Computed values

## Nd2MnIr4As3 in P-4m2
DFT (PBEsol) results
highest spin moment of any atom: 3.167 μB

## ScO3 in Cmcm, orthorhombic
HSE06 hybrid DFT results
calculated energy gap: 0.0 eV

## Mg6GeO8 in Fm-3m, +0.8% biaxial strain in the (001) plane
rigid-ion Morse (force field) results
total energy per atom referenced to zero strain: 1.021 meV per atom
average in-plane stress (σxx + σyy)/2 (tensile > 0): 1.978 GPa

## ReTiSe4 in Cmmm
PET-MAD-S 1.6 (machine-learned potential) results
remark: without LO-TO splitting
ω_max(Γ): 310 1/cm

## Al6GaP4As3 in R3m, -1.6% biaxial strain in the (0001) plane
HSE06 hybrid DFT results
strain along the (0001) plane normal: 0.819 %

## Ni7Ge in P-6m2, hexagonal, +1.2% biaxial strain in the (0001) plane
HSE06 hybrid DFT results
cell volume per atom: 12 A^3/atom

## OsPt4Ni3 in I4/mmm, tetragonal
DFT (PBEsol) results
magnetic moment per atom: 0.2 Bohr magnetons per atom

## Li2Cu2CrTe4 in C2/m
r2SCAN meta-GGA results
average DOS within approximately ±0.2 eV of the Fermi level: 0.295 states/eV per atom
spin polarization near the Fermi level: 9.10 %
highest spin moment of any atom: 3.301 μB

## GaVSe4 in Pnc2
HSE06 hybrid DFT results
average DOS within approximately ±0.4 eV of the Fermi level: 0.304 states/eV per atom

## Ba2Sc2O5 in Pbam, orthorhombic, at 8 GPa
HSE06 hybrid DFT results
calculated energy gap: 4.3 eV

## TiWPt2Al4 in Pmm2, orthorhombic, -1% biaxial strain in the (001) plane
EAM (force field) results
remark: doubtful: it relaxed to a cell whose proportions differ from the given one's by over 8%
total energy per atom referenced to zero strain: 1.252 meV per atom
average in-plane stress (σxx + σyy)/2 (tensile > 0): -1.224 GPa

## Hf3InO in Cmcm, +1.5% biaxial strain in the (001) plane
DFT (PBEsol) results
calculated energy gap: 0.0 eV

## MgSc2Se2Te2 in C2, monoclinic
HSE06 hybrid DFT results
calculated energy gap: 2.3 eV

## RbKNaAs in P6_3mc, hexagonal
SOGGA results
G_VRH: 9.82 GPa
Hill-averaged Young's modulus: 24.45 GPa
stiffness matrix element C11: 33.00 GPa
stiffness matrix element C12: 10.93 GPa
stiffness matrix element C13: 8.86 GPa
stiffness matrix element C33: 22.90 GPa

## TaRu3 in Pm-3m, cubic
PBEsol+SOC results
cell volume per atom: 14 A^3/atom

## RbTaBr3 in P6_3/mmc, hexagonal, on the lattice of RbVBr3
r2SCAN meta-GGA results
average nearest-neighbor distance: 2.913 angstrom
⟨d⟩ from the Ta site to its 6 NNs: 2.710 angstrom

## Ag2Li2TiS4 in I-42m, tetragonal, +2% uniaxial strain along [001], other dimensions held
DFT-LDA results
calculated energy gap: 1.9 eV

## C2Cl4N3P in Cmcm, orthorhombic, +1.5% biaxial strain in the (010) plane
MS1 results
calculated energy gap: 4.2 eV

## Y2OS2 in P4/nmm, tetragonal, on the lattice of Bi2OS2
TASK results
conduction-band effective mass: 0.44 m0

## SrScAuSe3 in P2_1/m, monoclinic
PET-OMAD-S (machine-learned potential) results
incompressibility: 49 GPa

## TiWSe4 in P2/m, monoclinic, on the lattice of HfWSe4
SG4 results
average DOS within approximately ±0.2 eV of the Fermi level: 0.676 states/eV per atom

## CaZn7O12 in Im-3
r2SCAN meta-GGA results
average DOS within approximately ±0.4 eV of the Fermi level: 0.706 states/eV per atom

## Ti5Ir3 in Im-3m
HSE06 hybrid DFT results
wavenumber of the lowest-lying optical phonon at the Brillouin zone centre (negative if imaginary): 117.8 1/cm

## C38H40Cl6N6O2S2 in P-1, at 0.5 GPa
DFT-LDA results
remark: doubtful: the cell isn't fully relaxed
reciprocal of the direction-averaged inverse hole effective mass: 0.730 m0

## Cd3PbTe4 in P-43m, cubic
MACE-MPA-0 (machine-learned potential) results
stiffness matrix element C11: 35.15 GPa
stiffness matrix element C12: 26.56 GPa
stiffness matrix element C44: -3.72 GPa

## WIr2Co in Ama2, orthorhombic
MACE-MPA-0 (machine-learned potential) results
formation energy per atom: -0.2 eV atom⁻¹

## As4Te3 in R-3m, +0.8% biaxial strain in the (0001) plane
HSE06 hybrid DFT results
average DOS within approximately ±0.2 eV of the Fermi level: 0.067 states/eV per atom

## WO2 (tungsten dioxide) in R3m, rhombohedral
DFT-LDA results
remark: doubtful: it includes the strain energy of another functional's geometry
formation energy per atom: -2.3 eV atom⁻¹
measured: WO2 (P21/c): formation enthalpy -589.6 kJ/mol (298 K, Kubaschewski thermochemical tables)

## 2H-NbSe2 in P63/mmc, +2% uniaxial strain along [11-20], other dimensions held
GFN1-xTB (tight binding) results
remark: doubtful: this method may have relaxed the cell to another structure than the given one
average DOS within approximately ±0.2 eV of the Fermi level: 1.196 states/eV per atom
total energy per atom referenced to zero strain: -36.88 meV per atom
axial stress under uniaxial loading (tensile positive): -4.045 GPa

## TiBr2I2 in Cmmm, orthorhombic, +3.6% shear strain between [001] and [100]
SCAN results
remark: doubtful
conduction-band effective mass: 0.63 m0

## LuAlTa2O8 in P2, monoclinic
HSE06+BSE results
remark: doubtful
Eb^exc of the direct-exciton ground state: 0.778 eV
optical gap (lowest bright exciton): 4.840 eV

## YGe in F-43m, cubic
HSE06 hybrid DFT results
remark: doubtful: it includes the strain energy of another functional's geometry
total energy with respect to the Cmcm structure: 1167 meV per atom